First-principles data

When tetragonal Mg<sub>2</sub>SbH (No. 129) is calculated with r²SCAN, the average DOS within approximately ±0.2 eV of the Fermi level is 0.041 states/eV per atom.
We ran HSE06 on tetragonal MgAu<sub>2</sub>Se<sub>4</sub> (No. 88) and found that its lattice parameter along the a axis is 7.030 angstrom, its length of lattice vector c is 12.59 angstrom, its calculated density is 7.839 g/cm³, its mean nearest-neighbour (NN) spacing is 2.513 angstrom and its Se–neighbour distance averaged over the 2 closest atoms is 2.486 angstrom.
When cubic TaNiSi (No. 216) (P = 10 GPa) is calculated with PBEsol, the average DOS within approximately ±0.2 eV of the Fermi level is 0.709 states/eV per atom, the ⟨v<sub>F</sub>⟩ is 3.945 10⁵ m/s, the free-carrier plasma energy averaged over all directions is 4.910 eV and the product of resistivity and electron mean free path, averaged over directions is 8.869 10⁻¹⁶ Ω m².
When SiO2 (P6322) is calculated with r²SCAN+D3(BJ)-ATM, the average volume per atom is 15.4 Å^3/atom. In experiments on SiO2 (P3121), the volume is 12.58 Å³/atom (diffraction).
When tetragonal NiPtAl<sub>2</sub> (No. 123) is calculated with PBEsol, the average DOS within approximately ±0.2 eV of the Fermi level is 0.415 states/eV per atom and the ⟨v<sub>F</sub>⟩ is 6.594 10⁵ m/s.
When rhombohedral La<sub>2</sub>PbSnO<sub>6</sub> (No. 148) is calculated with PET-OMAD-S (machine-learned potential), the lowest zone-center optical phonon frequency (negative if imaginary) is 55.32 cm^-1.
We ran r²SCAN on monoclinic Cd<sub>4</sub>Al<sub>2</sub>AsPN<sub>8</sub> (No. 6) and found that its P–neighbour distance averaged over the 4 closest atoms is 1.672 angstrom and its As–neighbour distance averaged over the 4 closest atoms is 1.800 angstrom.
When CuRb$_4$KO$_2$Se (P4/mmm) is calculated with HSE06, the calculated density is 3.307 g/cm³, the mean nearest-neighbour (NN) spacing is 2.550 angstrom, the lattice parameter along the a axis is 5.610 angstrom, the length of lattice vector c is 8.862 angstrom and the average distance from the Rb site to its 2 nearest neighbors is 2.829 angstrom.
We ran PBEsol on tetragonal ordered WNbSi<sub>3.5</sub>Ge<sub>0.5</sub> (No. 107) and found that its elastic stiffness coefficient c<sub>33</sub> is 465.0 GPa, its elastic stiffness coefficient c<sub>44</sub> is 202.7 GPa, its ν<sub>H</sub> is 0.173, its polycrystalline P-wave velocity is 7.275 km s⁻¹, its polycrystalline shear wave velocity is 4.573 km s⁻¹ and its elastic-constant Debye temperature T<sub>D</sub> is 621.1 K.
We ran evGW@r²SCAN on orthorhombic Tl<sub>3</sub>VO<sub>4</sub> (No. 44) (+1.5% uniaxial deformation along [100]) and found that its theoretical direct band gap is 4.495 eV.
When rhombohedral Ca<sub>2</sub>LaTaO<sub>6</sub> (No. 148) is calculated with PBEsol, the elastic-constant Debye temperature T<sub>D</sub> is 452.6 K.
We ran MACE-MPA-0 (machine-learned potential) on rhombohedral K<sub>2</sub>TlAsCl<sub>6</sub> (No. 146) (remark: without LO-TO splitting) and found that its highest phonon wavenumber at q = 0 (without LO–TO splitting) is 249 cm^-1.